Computed values

With GGA-PBEsol, we obtain for CsMgN3O6 (R3) a lowest ω_opt(Γ) (< 0 if imaginary) of 80.91 1/cm, an average high-frequency dielectric constant of 2.934, a long-wavelength refractive index n_∞ averaged over polarisation directions of 1.713 and a double refraction (n_e − n_o) of -0.033.

Calculations on rock-salt CsF (Fm-3m) (+2.25% biaxial strain in the (001) plane, other dimensions held) with r2SCAN+SOC yield a calculated bandgap energy of 5.87 eV. In experiments on unstrained CsF (Fm-3m), the band gap is 9.9 eV.